First-principles data

At the DFT-PBEsol level, a (100)-cut slab of V6Mo (about 9 Å thick ({332} on the underlying cubic axes), with Ti for the outermost V) shows a N(E) within ~0.2 eV of E_F of 1.607 states/eV per atom.
According to PET-OMAD-S (machine-learned potential), ordered HgSi0.5Ge0.5S (Pc, monoclinic) has a Hill shear modulus of 12.89 GPa, an E_VRH of 32.98 GPa, an ω_max(Γ) of the simulation cell of 344.0 1/cm, an energy of mixing ΔE_mix (reference states: HgGeS and HgSiS, both in space group Pmn21) of -1.762 meV atom⁻¹, a Poisson's ratio (Voigt–Reuss–Hill average) of 0.280 and a longitudinal sound velocity v_l (polycrystalline) of 2.393 km s⁻¹.
According to r2SCAN+SOC, the (111) surface of PtGe2 (Fm-3m) (10.4 Å film) has a N(E) within ~0.2 eV of E_F of 0.374 states/eV per atom.
At the DFT (LDA) level, an YPtZnAl2(100) slab (I4mm, tetragonal) (12.2 Å film) shows a N(E) within ~0.2 eV of E_F of 0.694 states/eV per atom.
At the HISS level, a Ca6SeTe5(010) slab (C2/m, monoclinic) (19.8 Å film) shows a valence band maximum below the vacuum level of 5.08 eV.
According to DFT-r2SCAN, Co7Ag (P1, triclinic) has a N(E) within ~0.4 eV of E_F of 0.787 states/eV per atom, a spin polarization near E_F of -66.31 % and a highest spin moment of any atom of 1.940 Bohr magnetons.
According to DFT-HSE06, a PbRu2O6(11-20) slab (P-31m, trigonal) (10.5 Å film) (remark: doubtful: it includes the strain energy of another functional's geometry) has a γ_surf of 0.08 J m-2.
According to OFR2, Si substituting for Al (next to 6 Al, 2 Ir and 5 Pd) in IrPd3Al4 (R3) (1 in 16) (remark: doubtful: it includes the strain energy of another functional's geometry) has a substitution energy of 0.44 eV.
At the DFT-PBEsol level, NbNiGe (Pnma, orthorhombic) shows a formation energy from the elements of -0.58 eV/atom.
At the rMS-RPBEl level, an In3AsS3(010) slab (Cm, monoclinic) (10.1 Å film) shows an electron affinity (EA) of 4.22 eV.
At the DFT-PBEsol level, a Zr3PtPd2Zn3(10-10) slab (P-62m, hexagonal) (12.3 Å film) shows a N(E) within ~0.2 eV of E_F of 0.785 states/eV per atom.
According to DFT-PBEsol, the (11-20) surface of Ni2CuIn2 (P3m1) (6.3 Å film) has an E_vac − E_F of 4.57 eV.
According to DFT-HSE06, HfCuGa (P-62m) has a cell volume per atom of 16.1 Å³ per atom.
At the DFT-PBEsol level, the (001) surface of KCuS (Pnma) (15.5 Å film) shows an electron affinity (EA) of 2.50 eV.
At the SG4 level, a neutral vacancy on the yttrium sublattice (V_Y) (next to 3 Ga, 12 Ni and 1 Y) in Y3Ni8Ga (Cm, monoclinic) (36-atom cell, from the pure elements) (remark: doubtful: it includes the strain energy of another functional's geometry) shows a formation energy E_f of 2.22 eV.
According to optB88-vdW, MgZr3Ir2NiGa2 (Amm2, orthorhombic) (remark: doubtful: it includes the strain energy of another functional's geometry) has a formation energy from the elements of -0.72 eV/atom.
According to DFT-r2SCAN, SrV2O5 (Pmmn) has a highest spin moment of any atom of 0.766 Bohr magnetons.
At the DFT-PBEsol level, Ag2Cu2Al (P3m1, trigonal) shows an elastic constant C33 of 217.9 GPa, an elastic constant C44 of 46.02 GPa and a Poisson's ratio (Voigt–Reuss–Hill average) of 0.335.
According to DFT-r2SCAN, fcc actinium has a Poisson's ratio (Voigt–Reuss–Hill average) of 0.305, a longitudinal sound velocity v_l (polycrystalline) of 2.092 km s⁻¹, a v_t (polycrystal) of 1.107 km s⁻¹ and a Debye temperature (elastic) of 102.7 K.
At the DFT-PBEsol level, scheelite-type yttrium orthovanadate (I4_1/a, tetragonal) shows a compression modulus of 154 GPa. In experiments on YVO4 (I41/a), the bulk modulus is 138 GPa (powder, high-pressure XRD).
According to TPSS, a neutral zinc-on-titanium antisite (Zn_Ti) (11-fold site) in Ti6ZnTe2 (P-62m, hexagonal) (27-atom cell) has a N(E) within ~0.4 eV of E_F of 0.840 states/eV per atom.
According to DFT-HSE06, La2Pt3InGe4 (P-4m2, tetragonal) has a N(E) within ~0.4 eV of E_F of 0.276 states/eV per atom.
At the DFT-HSE06 level, a Ta2WMo2(010) slab (Fmm2, orthorhombic) (6.8 Å film) (remark: doubtful: it includes the strain energy of another functional's geometry) shows a γ_surf of 3.16 J m-2.
According to DFT-PBEsol, the (001) surface of UBi2 (P4/nmm) (8.8 Å film) (remark: not the ground state) has an E_vac − E_F of 4.29 eV.